Computed values

Crystal, Symmetry, System, Method, Result, experimental value
GeBiSbTe4, -, sheet, PBEsol, heat of formation -0.10 eV per atom, -
ThPt₂Ge₂, #129, (001)-plane biaxial strain: +1%, r2SCAN, lattice strain Δd/d_0 of the (001) planes -1.222 %, -
VGeAl, #43, -, SevenNet-l3i5 (machine-learned potential), heat of formation -0.31 eV per atom, -
Mg₂CdZn₃O₆, #156, (112̄0)-plane biaxial strain: -1%, PBE, electron band mass 0.22 m_e, -
ScGaN₂, #166, -, HSE06, calculated band gap 2.69 eV, -
PdNi₃Ge₂Si₂, #6, -, r2SCAN, DOS within ~0.2 eV of E_F 0.293 states/eV per atom, -
Li₂CoCl₄, #65, uniaxially strained by +1% along [010], SevenNet-l3i5 (machine-learned potential), energy relative to the unstrained structure 0.153 meV/atom; tension-positive uniaxial stress 0.248 GPa, -
rock-salt ZrN, Fm-3m, -, LAK, atomic volume 12.4 Å³ per atom, volume = 11.99 Å³/atom (diffraction)
NaCl-type KI, -, external pressure of 3 GPa, LDA, electron band mass 0.29 m_e, "KI (Fm-3m) at ambient pressure: electron mass = 0.536 m_e (polaron mass, cyclotron resonance)"
CuZr, #8, uniaxially strained by +2.4% along [100], MACE-MPA-0 (machine-learned potential), atomic volume 17.9 Å³ per atom, -
BiO₂, #136, initially in the rutile phase, PBEsol, DOS within ~0.4 eV of E_F 0.364 states/eV per atom; energy relative to the fluorite phase -50.47 meV/atom, -
Li₄MoFe₃P₄, #38, -, LDA, net magnetization 0.19 Bohr magnetons per atom, -